Calculated properties

compound  space group  system  theory  remark  result  measured
Ag3Sb  Pmmn  +3% biaxial strain in the (010) plane  PBEsol  -  density of electronic states g(E) within roughly 0.2 eV on either side of the Fermi level 0.235 states/eV per atom; strain energy per atom 12.47 meV atom⁻¹; avg. in-plane stress (+ = tension) 3.505 GPa  -
ordered Na₀.₅Li₀.₅MgF₃  Amm2  pressurized to 2.5 GPa  LDA  -  direction-averaged hole mass m_h (harmonic mean) 2.137 m₀  -
BaCd₂P₂  P3̄m1  -  PBE0@PBE  -  calculated E_g 2.00 eV  band gap = 1.51 eV (extrapolated with Varshni's formula, for 0 K, by photoluminescence)
TlAlPAs  P3m1  at the lattice parameters of InAlPAs  PBE+D3  -  bulk modulus B_0 68 GPa  -
EuCo2Al9  P6/mmm  at 15 GPa  PBE  doubtful  density of electronic states g(E) within roughly 0.4 eV on either side of the Fermi level 0.453 states/eV per atom; spin polarization around the Fermi energy 56.56 %  -
ordered AlAs₀.₂₅Sb₀.₇₅  Amm2  -  PBE+D3(BJ)  -  CBM effective mass 0.12 m₀  -
SnZnO₂  P4mm  -  rVV10  -  elastic constant C11 92.99 GPa; elastic constant C12 86.74 GPa; elastic constant C13 13.77 GPa; elastic constant C33 22.16 GPa; elastic constant C44 -3.33 GPa  -
LaLuO₃ (lanthanum lutetium oxide)  P3m1  (0001)-plane biaxial strain: -2%  PBEsol  -  calculated E_g 4.06 eV  LaLuO3 (Pnma): optical gap = 5.6 eV (at an unstated temperature, on a single crystal)
K3TaBi2O9  P4/mmm  -  r2SCAN  -  atomic volume 13.9 Å³/atom  -
ZrBr (zirconium(I) bromide)  R3̄m  (0001)-plane biaxial strain: +2.4%  PBE+D3(BJ)  -  unit-cell parameter a 3.571 angstrom; c-axis lattice parameter 27.68 angstrom; theoretical density 5.577 g/cm3; average nearest-neighbor distance 2.775 angstrom; shortest Zr nearest-neighbour distance 2.775 angstrom; first-shell Zr bond distance (max.) 3.096 angstrom  unstrained ZrBr (R-3m): a = 3.503, c = 28.071 Å (X-ray powder diffraction)
ZrHfO4  P-4m2  +2% biaxial strain in the (001) plane  PBEsol  -  strain energy per atom 15.07 meV atom⁻¹; avg. in-plane stress (+ = tension) 11.09 GPa  -
Mg2CdZn5O8  Cm  +0.5% biaxial strain in the (001) plane  PBEsol  -  CBM effective mass 0.18 m₀  -
fcc palladium  -  -  PBE  -  atomic volume 15.5 Å³/atom  volume = 14.71 Å³/atom (diffraction)
Pb₃Ge₃WO₁₂  R3  (0001)-plane biaxial strain: -2%  PBE0@PBE  -  calculated E_g (direct) 5.640 eV  -
famatinite-type Ga₀.₇₅Al₀.₂₅As  -  +1.5% equibiaxial strain in (100), other strain components zero  PBEsol  without LO-TO splitting  top zone-centre optical mode 342 cm-1  -
ZrTaWSi₆  P2  +1.5% uniaxial strain parallel to [010]  rSCAN  -  calculated E_g 0.00 eV  -
Na₃AsSe₄  P4̄2₁c  (001)-plane biaxial strain: +1.5%  PBEsol  -  atomic volume 24.6 Å³/atom  -
ordered Cd₀.₅Zn₀.₅Mn₂O₄  F222  -  LAK  -  largest single-site spin moment (m_max) 3.676 μB  -
Pt4Pd3NiSi8  Pm  +3% biaxial strain in the (001) plane  r2SCAN  doubtful  strain energy per atom 22.92 meV atom⁻¹  -
Mg₂TiGeO₆  R3  at the lattice parameters of Mg₂SnGeO₆  HSEsol  -  calculated E_g (direct) 4.655 eV  -
cubic SrTiO3  Pm-3m  -2% uniaxial strain along [110]  PW91  doubtful  direction-averaged hole mass m_h (harmonic mean) 1.183 m₀  -
Ga3InSb4  P3m1  -  PBEsol  doubtful  G_VRH 24.86 GPa; aggregate Young's modulus Y (VRH) 63.57 GPa; elastic constant C11 81.67 GPa; elastic constant C12 35.16 GPa; elastic constant C13 23.55 GPa; elastic constant C33 103.3 GPa  -
Ge₂PBr  -  2D sheet  PET-OMAD-S (machine-learned potential)  without LO-TO splitting  top zone-centre optical mode 367 cm-1  -
InGaAlSb₃  P3m1  -  PET-MAD-S 1.6 (machine-learned potential)  -  G_VRH 24.33 GPa; aggregate Young's modulus Y (VRH) 62.15 GPa; elastic constant C11 83.03 GPa; elastic constant C12 29.91 GPa; elastic constant C13 25.00 GPa; elastic constant C33 92.11 GPa  -
TiSe2  -  sheet, on the lattice of TiS2  PBE+rVV10L  -  VBM depth below vacuum 5.63 eV  -
InGa2P2As  P3m1  -  PBEsol  -  elastic constant C33 150.6 GPa; elastic constant C44 34.61 GPa; Poisson's ratio (Voigt–Reuss–Hill average) 0.265; empirical Vickers hardness estimate 6.015 GPa; polycrystalline P-wave velocity 5.107 km/s; transverse wave speed c_T in a polycrystalline solid 2.886 km/s  -
MoP (molybdenum monophosphide)  P6₃/mmc  -  PBE  -  atomic volume 14.5 Å³/atom  MoP (P-6m2): volume = 14.35 Å³/atom (diffraction)
Pb₄AsTe₂Br  P1̄  chemically ordered, C2/m  PET-OMAD-S (machine-learned potential)  -  atomic volume 31.6 Å³/atom  -
NbAl  P6̄m2  -  LDA  -  calculated E_g 0.00 eV  -
SrSn2Si2  P-3m1  +2.25% uniaxial strain along [0001]  PET-OMAD-S (machine-learned potential)  -  atomic volume 25.9 Å³/atom  -
GaBAs2  R3m  on the lattice of GaBP2  SevenNet-0 (machine-learned potential)  -  minimum optical phonon frequency ω_min at the Γ point (imaginary modes negative) 79.78 cm-1  -
monoclinic sodium yttrium chloride  P2₁/c  -  PBEsol  -  atomic volume 24.8 Å³/atom  volume = 25.23 Å³/atom (293 K, diffraction)